Relaxed structures from a DFT study of interstitial Si in CdSe (P63mc)

They can include metastable forms and reference structures, such as a clean host or a free molecule. Learned potentials proposed many of the starting structures, and made any amorphous part.

A periodic cell (Cd24Se24Si, charge +2), relaxed in r2SCAN+rVV10 with forces of up to 0.14 eV/Å left:
49
Lattice="8.6326 0 -7.0431 -4.3163 7.476 -7.0431 4.3163 7.476 7.0431" pbc="T T T"
Cd 4.326 5.16 -10.533
Cd 2.231 8.746 -10.492
Se 4.33 5.092 -7.904
Se 2.104 8.723 -7.872
Se 6.426 8.784 -7.876
Cd 4.311 2.622 -7.097
Cd -2.121 6.209 -6.985
Cd 2.153 6.245 -6.952
Cd 6.456 6.326 -6.953
Cd 4.257 9.973 -6.961
Cd 8.574 10.017 -7.033
Cd 6.421 13.683 -6.973
Cd 8.639 2.687 -6.876
Se 4.545 2.669 -4.467
Se -2.094 6.248 -4.365
Se -0.002 9.991 -4.367
Se 8.416 10.157 -4.393
Se 6.432 13.767 -4.352
Se 8.693 2.524 -4.303
Se 2.135 6.246 -4.319
Se 6.514 6.299 -4.325
Se 4.262 9.981 -4.326
Cd 2.543 1.305 -3.706
Cd 10.45 8.817 -3.712
Cd 4.338 5.124 -3.452
Cd -2.112 8.719 -3.456
Cd 0.009 12.457 -3.489
Cd 0.019 4.964 -3.43
Cd 8.634 5.017 -3.441
Cd 2.131 8.735 -3.422
Cd 6.39 8.755 -3.413
Cd 4.348 12.44 -3.416
Se 2.05 1.247 -0.964
Se 10.917 8.72 -0.965
Se 4.286 5.037 -0.819
Se 8.602 4.985 -0.812
Se -0.023 5.081 -0.806
Se 6.513 8.728 -0.766
Se 2.132 8.775 -0.769
Se 4.34 12.43 -0.766
Se -0.008 12.536 -0.837
Cd 4.349 2.574 0.051
Cd 6.468 6.219 0.084
Cd 2.143 6.282 0.072
Cd 4.325 9.937 0.091
Se 2.157 6.288 2.724
Se 6.518 6.256 2.733
Se 4.341 9.84 2.888
Si 4.319 7.922 4.745

A periodic cell (Cd24Se24Si, charge +1, atomic moments summing to 0.5 μB), relaxed in r2SCAN+rVV10:
49
Lattice="8.6326 0 -7.0431 -4.3163 7.476 -7.0431 4.3163 7.476 7.0431" pbc="T T T"
Cd 4.343 5.156 -10.54
Cd 2.208 8.739 -10.529
Se 4.307 5.106 -7.905
Se 2.219 8.735 -7.894
Se 6.483 8.751 -7.936
Cd 4.209 2.668 -7.028
Cd -2.09 6.264 -6.996
Cd 2.129 6.277 -6.967
Cd 6.462 6.305 -6.977
Cd 4.361 9.948 -6.966
Cd 8.597 10.01 -7.049
Cd 6.386 13.643 -6.984
Cd 0.209 10.074 -6.88
Se 8.654 2.45 -4.468
Se 4.468 2.653 -4.414
Se -2.099 6.297 -4.362
Se 8.437 10.149 -4.404
Se 6.428 13.741 -4.354
Se 2.136 6.271 -4.324
Se 6.508 6.307 -4.345
Se 4.276 9.973 -4.332
Se 0.043 10.163 -4.264
Cd 10.371 8.641 -3.736
Cd 2.482 1.285 -3.514
Cd 8.583 4.906 -3.521
Cd 4.34 5.12 -3.455
Cd -2.089 8.807 -3.537
Cd -0.001 5.005 -3.448
Cd 2.112 8.766 -3.43
Cd 6.407 8.762 -3.407
Cd 4.352 12.421 -3.382
Se 10.566 8.654 -0.967
Se 8.598 4.925 -0.88
Se 2.433 1.294 -0.816
Se -0.05 5.013 -0.826
Se 4.343 5.034 -0.827
Se 2.132 8.732 -0.772
Se 6.461 8.731 -0.762
Se 0.012 12.53 -0.753
Se 4.342 12.382 -0.733
Cd 0.095 2.53 -0.042
Cd 2.143 6.208 -0.022
Cd 6.516 6.223 0.064
Cd 4.288 9.892 0.152
Se 2.088 6.164 2.614
Se 6.586 6.277 2.703
Se 4.282 9.872 2.927
Cd 4.347 5.24 3.651
Si 4.14 8.245 4.904

A periodic cell (Cd24Se24Si, charge +3, atomic moments summing to 0.6 μB), relaxed in r2SCAN+rVV10 with forces of up to 0.10 eV/Å left:
49
Lattice="8.6326 0 -7.0431 -4.3163 7.476 -7.0431 4.3163 7.476 7.0431" pbc="T T T"
Se 6.409 8.602 -7.993
Se 2.151 8.651 -8.022
Se 4.214 4.929 -7.949
Si 8.505 2.408 -7.1
Cd 6.395 6.09 -7.128
Cd 0.096 9.921 -7.136
Cd 4.295 9.905 -7.069
Cd 6.448 13.601 -7.089
Cd 4.189 2.523 -6.951
Cd 2.086 6.19 -7.025
Cd 8.493 9.882 -7.023
Se 8.536 2.425 -4.737
Se 6.414 6.237 -4.499
Se 6.411 13.652 -4.476
Se -2.196 6.143 -4.35
Se 2.079 6.154 -4.387
Se 0.02 9.924 -4.428
Se 4.295 9.957 -4.448
Se 8.568 9.952 -4.398
Se 4.189 2.457 -4.33
Cd 6.309 1.138 -3.608
Cd 4.294 4.983 -3.603
Cd 8.517 5.049 -3.587
Cd -2.122 8.614 -3.561
Cd 2.235 8.619 -3.573
Cd -0.036 4.861 -3.541
Cd 6.428 8.704 -3.54
Cd 10.75 8.898 -3.474
Cd 4.271 12.424 -3.536
Cd 8.538 12.44 -3.537
Cd 0.086 12.453 -3.471
Se 8.622 4.912 -0.979
Se 4.323 4.971 -0.938
Se 6.461 8.687 -0.904
Se 2.077 8.811 -0.949
Se -0.054 12.368 -0.875
Se 4.222 12.532 -0.907
Se 1.783 1.286 -0.79
Se -0.029 4.6 -0.787
Se 10.912 8.816 -0.751
Cd 4.304 10.018 -0.131
Cd 6.513 6.201 -0.042
Cd 2.475 6.535 0.101
Cd 2.037 13.606 0.074
Cd 2.222 3.868 1.304
Se 4.26 9.92 2.527
Se 6.469 6.222 2.603
Se 2.165 6.309 2.765
Cd 6.318 8.673 3.509
